First-principles data

Li<sub>2</sub>Se<sub>2</sub>V [P-4m2]; SevenNet-l3i5 (machine-learned potential) (remark: without LO-TO splitting); ω<sub>max</sub>(Γ) 371 cm-1
CCr<sub>2</sub>HfN<sub>2</sub> [I4/mmm]; SevenNet-l3i5 (machine-learned potential) (remark: not the ground state; without LO-TO splitting); ω<sub>max</sub>(Γ) 766 cm-1
rutile F<sub>2</sub>Fe, +1.12% shear strain between [110] and [001]; MACE-MPA-0 (machine-learned potential) (remark: without LO-TO splitting); ω<sub>max</sub>(Γ) 397 cm-1; vs measured: unstrained F2Fe (P42/mnm): highest zone-centre phonon 494 cm⁻¹ (Raman)
BaCaO6Ru2 [Amm2, #38]; SevenNet-0 (machine-learned potential) (remark: without LO-TO splitting); ω<sub>max</sub>(Γ) 594 cm-1
Li<sub>2</sub>MnO<sub>8</sub>V<sub>3</sub> [P6<sub>3</sub>mc]; MACE-MPA-0 (machine-learned potential) (remark: without LO-TO splitting); ω<sub>max</sub>(Γ) 648 cm-1
GeSi<sub>3</sub> [Fmm2], -0.5% uniaxial strain along [001]; SevenNet-l3i5 (machine-learned potential) (remark: without LO-TO splitting); ω<sub>max</sub>(Γ) 431 cm-1; vs measured: Si0.75Ge0.25 (diamond-type random alloy, Fd-3m): highest zone-centre phonon 502 cm⁻¹ (film, 300 K, Raman scattering)
Ge<sub>5</sub>Si<sub>7</sub> [P3m1]; Tersoff (force field) (remark: without LO-TO splitting); ω<sub>max</sub>(Γ) 521 cm-1
CuGdInO<sub>4</sub> [I4mm]; MACE-MPA-0 (machine-learned potential) (remark: without LO-TO splitting); ω<sub>max</sub>(Γ) 559 cm-1
AsGa<sub>6</sub>N<sub>5</sub> [Cm]; PET-OMat-S (machine-learned potential) (remark: without LO-TO splitting); ω<sub>max</sub>(Γ) 623 cm-1
CdHgSSe [R3m], -1.5% uniaxial strain along [0001]; revPBE+D3(BJ) (remark: without LO-TO splitting); ω<sub>max</sub>(Γ) 265 cm-1
GeS, 2D sheet, -1.5% uniaxial strain along a shortest lattice vector; PBE (remark: without LO-TO splitting); ω<sub>max</sub>(Γ) 337 cm-1
NbReS4, sheet; PBE (remark: without LO-TO splitting); ω<sub>max</sub>(Γ) 438 cm-1
hcp Cu [P63/mmc]; SevenNet-l3i5 (machine-learned potential) (remark: without LO-TO splitting); ω<sub>max</sub>(Γ) 269 cm-1
BIr<sub>3</sub>Li<sub>3</sub>Ti<sub>2</sub> [R3m]; PET-OMat-S (machine-learned potential) (remark: without LO-TO splitting); ω<sub>max</sub>(Γ) 699 cm-1
GaHPbSn [P3m1]; PBE (remark: without LO-TO splitting); ω<sub>max</sub>(Γ) 1243 cm-1
Cd<sub>4</sub>SSe<sub>2</sub>Te [P3m1]; Stillinger-Weber (force field) (remark: without LO-TO splitting); ω<sub>max</sub>(Γ) 352 cm-1
C<sub>2</sub>HfSi [R3m]; PET-OMat-S (machine-learned potential) (remark: without LO-TO splitting); ω<sub>max</sub>(Γ) 763 cm-1
rock-salt AgBr [Fm-3m]; PBEsol (remark: without LO-TO splitting); ω<sub>max</sub>(Γ) 87 cm-1; vs measured: highest zone-centre phonon 85 cm⁻¹ (25 K, far-infrared reflection)
rock-salt InN [Fm-3m]; r2SCAN (remark: doubtful; without LO-TO splitting); ω<sub>max</sub>(Γ) 289 cm-1; vs measured: InN (F-43m): highest zone-centre phonon 457 cm⁻¹ (film, Raman scattering)
rhombohedral S<sub>2</sub>W, -2.25% biaxial strain in the (0001) plane, other dimensions held; r²SCAN+D3(BJ) (remark: without LO-TO splitting); ω<sub>max</sub>(Γ) 451 cm-1; vs measured: unstrained S2W (P63/mmc): highest zone-centre phonon 438.3 cm⁻¹ (powder, 300 K, infrared reflectance)
MoN<sub>2</sub>Nb [P-6m2]; PET-OMAD-S (machine-learned potential) (remark: without LO-TO splitting); ω<sub>max</sub>(Γ) 596 cm-1
Ga<sub>4</sub>Na [I4/mmm]; PBEsol (remark: without LO-TO splitting); ω<sub>max</sub>(Γ) 248 cm-1
MgO<sub>6</sub>Sr<sub>2</sub>W [I4/m], -2.4% biaxial strain in the (001) plane; PBE (remark: without LO-TO splitting); ω<sub>max</sub>(Γ) 834 cm-1; vs measured: unstrained MgO6Sr2W (I4/m): highest zone-centre phonon 857 cm⁻¹ (powder, Raman)
Hg<sub>2</sub>Mg<sub>4</sub>Se<sub>3</sub>Te<sub>3</sub> [P3m1]; PBEsol (remark: without LO-TO splitting); ω<sub>max</sub>(Γ) 305 cm-1
Ge<sub>2</sub>Ru<sub>2</sub>Th [I4/mmm], +0.8% uniaxial strain along [110]; PET-OMat-S (machine-learned potential) (remark: without LO-TO splitting); ω<sub>max</sub>(Γ) 277 cm-1
GeSi [P3m1], +1.5% biaxial strain in the (0001) plane; Tersoff (force field) (remark: without LO-TO splitting); ω<sub>max</sub>(Γ) 497 cm-1; vs measured: Si0.5Ge0.5 (diamond-type random alloy, Fd-3m): highest zone-centre phonon 490 cm⁻¹ (film, 300 K, Raman scattering)
C<sub>5</sub>Nb<sub>4</sub>Ta [C2/m]; PET-OMat-S (machine-learned potential) (remark: without LO-TO splitting); ω<sub>max</sub>(Γ) 626 cm-1
MgHgSeTe [P3m1]; r2SCAN (remark: without LO-TO splitting); ω<sub>max</sub>(Γ) 246 cm-1
AlBNSb [Pmm2]; PBE (remark: without LO-TO splitting); ω<sub>max</sub>(Γ) 843 cm-1
Mo<sub>4</sub>S<sub>7</sub>Se [Cm]; MACE-MPA-0+D3(BJ) (machine-learned potential) (remark: without LO-TO splitting); ω<sub>max</sub>(Γ) 484 cm-1
AsIn<sub>2</sub>N [P-4m2]; PBEsol+D3 (remark: without LO-TO splitting); ω<sub>max</sub>(Γ) 406 cm-1
δ′-NNb [P6<sub>3</sub>/mmc]; PBE (remark: without LO-TO splitting); ω<sub>max</sub>(Γ) 639 cm-1